First-principles data

Crystal  Symmetry  Method  Remark  Result  experimental value
CrMoO4  Cmmm  r²SCAN+U  -  max. atomic moment 2.43 μ_B; μ$_{0M}$ 0.73 T; lowest energy among non-FM spin configurations, referenced to FM 22.6 meV per magnetic atom  -
Na2Mn3SiO6  P31m  HSE06  -  max. atomic moment 4.02 μ_B; μ$_{0M}$ 0.00 T; lowest energy among non-FM spin configurations, referenced to FM -88 meV per magnetic atom  -
Mo13 Re3 S32 Ti4  R3m, #160  r2SCAN  -  max. atomic moment 0.71 μ_B; μ$_{0M}$ 0.04 T; lowest energy among non-FM spin configurations, referenced to FM 1 meV per magnetic atom  -
O6 Sc3 V1  R$\bar{3}$, #148  r²SCAN+U  the magnetic order is undecided  max. atomic moment 1.55 μ_B; μ$_{0M}$ 0.20 T; lowest energy among non-FM spin configurations, referenced to FM 0.0 meV per magnetic atom  -
Ni2 Pd3  I4/mmm, #139  r2SCAN  -  max. atomic moment 1.06 μ_B; μ$_{0M}$ 0.49 T; abs(P(E$_{F}$)) 67 %; lowest energy among non-FM spin configurations, referenced to FM 8.3 meV per magnetic atom  -
chrome carbide  Pnma, #62  r2SCAN  -  max. atomic moment 1.64 μ_B; μ$_{0M}$ 0.00 T; abs(P(E$_{F}$)) 0.00 %; lowest energy among non-FM spin configurations, referenced to FM -50 meV per magnetic atom  -
B1 Bi1 Mn1 Y2  Cmcm, #63  r²SCAN+rVV10  -  max. atomic moment 1.75 μ_B; μ$_{0M}$ 0.00 T; abs(P(E$_{F}$)) 0.00 %; lowest energy among non-FM spin configurations, referenced to FM -29 meV per magnetic atom  -
Cu2 F1 Nb1 O4  P2$_{1}$/c, #14  r²SCAN+U+rVV10  -  max. atomic moment 0.68 μ_B; μ$_{0M}$ 0.00 T; lowest energy among non-FM spin configurations, referenced to FM -20 meV per magnetic atom  -
CsFeO2  Fd-3m  r²SCAN+U  -  max. atomic moment 3.64 μ_B; μ$_{0M}$ 0.00 T; lowest energy among non-FM spin configurations, referenced to FM -398.5 meV per magnetic atom  CsFeO2 (Pbca): ordered moment = 3.9 μB (for Fe, neutron powder diffraction)
Ca1 Co1 F6 Na1  P321, #150  r²SCAN+U  the magnetic order is undecided  max. atomic moment 3.17 μ_B; μ$_{0M}$ 0.13 T; lowest energy among non-FM spin configurations, referenced to FM -0.1 meV per magnetic atom  -
Cr1 Cu4 O6 Ti1  Cm, #8  r²SCAN+U  the magnetic order is undecided  max. atomic moment 2.39 μ_B; μ$_{0M}$ 0.17 T; lowest energy among non-FM spin configurations, referenced to FM -33 meV per magnetic atom  -
Ca2 Fe1 O6 Rh1  P2$_{1}$/c, #14  r²SCAN+U  -  max. atomic moment 3.87 μ_B; μ$_{0M}$ 0.00 T; lowest energy among non-FM spin configurations, referenced to FM -7 meV per magnetic atom  -
Al2 O4 V1  P4$_{1}$22, #91  HSE06  -  max. atomic moment 2.12 μ_B; μ$_{0M}$ 0.00 T; lowest energy among non-FM spin configurations, referenced to FM -247 meV per magnetic atom  -
Ca1 F2 P2 Pt3  P6$_{3}$/mmc, #194  r2SCAN  the magnetic order is undecided  max. atomic moment 0.10 μ_B; μ$_{0M}$ 0.05 T; abs(P(E$_{F}$)) 25 %  -
Fe3 Sc1 Si1 Ti1  P6$_{3}$mc, #186  r2SCAN  -  max. atomic moment 2.18 μ_B; μ$_{0M}$ 0.59 T; abs(P(E$_{F}$)) 29 %  -
Mn3 S1 Se2  Cmc2$_{1}$, #36  r²SCAN+rVV10  -  max. atomic moment 4.15 μ_B; μ$_{0M}$ 0.00 T; lowest energy among non-FM spin configurations, referenced to FM -151 meV per magnetic atom  -